cassiterite (SnO2); DFT (PBE); B0 172 GPa; vs experiment: bulk modulus 212.3 GPa (single crystal, 298 K, ultrasonic pulse superposition)
TlCl in Pm-3m; r²SCAN0; B0 28 GPa; vs experiment: bulk modulus 23.8 GPa
dolomite CaMg(CO3)2 in R-3; vdW-DF3-opt2; B0 97 GPa; vs experiment: bulk modulus 94.9 GPa (dolomite, isotropic polycrystal average)
ZrB12 in Fm-3m; DFT (PBE); B0 234 GPa; vs experiment: bulk modulus 234 GPa (from elastic constants measured at low temperature)
Bi4Si3O12 in I-43d; HSEsol; B0 66 GPa
C15 NbCr2; vdW-DF-cx; B0 255 GPa; vs experiment: bulk modulus 229.4 GPa (experiment quoted from Chu et al. 1995)
Cr2O3 in R-3c; DFT (r2SCAN); B0 233 GPa; vs experiment: bulk modulus 234 GPa
BaZnF4 in Cmc21; vdW-DF3-opt2, Reuss's bound, as under hydrostatic pressure; B0 54 GPa